First-principles data

ordered Hf0.5Zr0.5Pd (Pmmm)
functional: PET-OMAD-S (machine-learned potential)
remark: doubtful; without LO-TO splitting
highest optical phonon frequency at Γ: 169 1/cm

ordered Mg0.75Zn0.25S (I-42m), keeping the Mg3ZnSe4 lattice
functional: DSH
calculated smallest direct gap: 4.343 eV

ordered In1.5Ga1.5As2Bi (P3m1)
functional: vdW-DF-cx
mean atomic volume: 29.4 A^3/atom

ordered Hf0.5Zr0.5GeO4 (Cm)
functional: HSE03
mean atomic volume: 12.2 A^3/atom

potassium hexafluorophosphate (R-3)
functional: DFT (r2SCAN)
lowest zone-centre optic mode frequency (negative when imaginary): 55.31 1/cm
mean high-frequency relative permittivity: 1.876
mean long-wavelength refractive index: 1.370
refractive index difference ne − no: 0.011

magnesium metagermanate (P2_1/m), (001) biaxial strain, ε∥ = +3.6%, ε⊥ = 0
functional: r2SCAN+D3(BJ)
remark: without LO-TO splitting
highest optical phonon frequency at Γ: 825 1/cm
experiment: unstrained MgGeO3 (R-3): highest zone-centre phonon = 719 cm⁻¹ (powder, 293 K, Raman spectroscopy)

ordered In0.6Al0.4P0.4Sb0.6 (R3m)
functional: DFT-PBEsol
remark: without LO-TO splitting
highest optical phonon frequency at Γ: 331 1/cm

SiV5 (Cmmm), external pressure of 4.5 GPa
functional: DFT (r2SCAN)
average DOS within approximately ±0.2 eV of the Fermi level: 0.829 states/eV per atom

selenious anhydride (Pmc2_1), +3% uniaxial deformation along [010]
functional: rVV10
remark: doubtful: it relaxed to a cell whose proportions differ from the given one's by over 8%
mean atomic volume: 14.7 A^3/atom
experiment: unstrained SeO2 (P42/mbc): volume = 14.58 Å³/atom (139 K, diffraction)

Sc2Al (I4/mmm)
functional: DFT (r2SCAN)
average DOS within approximately ±0.2 eV of the Fermi level: 0.929 states/eV per atom
mean Fermi speed: 2.901 10⁵ m/s
Drude plasma energy ħω_p averaged over directions: 3.526 eV
intraband plasma energy for polarisation parallel to the basal plane: 3.698 eV
ħω_p,c: 3.152 eV
direction-averaged ρλ: 13.91 10⁻¹⁶ Ω m²

ordered Ba1.5Sr0.5ZnPSb (Pm)
functional: PET-OMat-S (machine-learned potential)
mean atomic volume: 33.7 A^3/atom

CdHg3S5Sn (R3m)
functional: rSCAN
calculated energy gap: 0.46 eV

RuTiV2 (F-43m), external pressure of 9 GPa
functional: PET-MAD-S 1.6 (machine-learned potential)
remark: without LO-TO splitting
highest optical phonon frequency at Γ: 293 1/cm

β-carborundum
functional: DFT (r2SCAN)
density: 3.224 g/cm³
mean nearest-neighbour (NN) spacing: 1.886 Å
length of lattice vector a: 4.355 Å
shortest Si nearest-neighbor distance: 1.886 Å
experiment: density = 3.2 g/cm³ (β, powder), a = 4.348 Å (β (sphalerite), 298 K)

Ge3Hf2Mn3Sc (Amm2)
functional: DFT-PBEsol
mean atomic volume: 15.5 A^3/atom

Ti2PtPdSi2 (Pmn21)
functional: hybrid DFT (HSE06)
calculated energy gap: 0.00 eV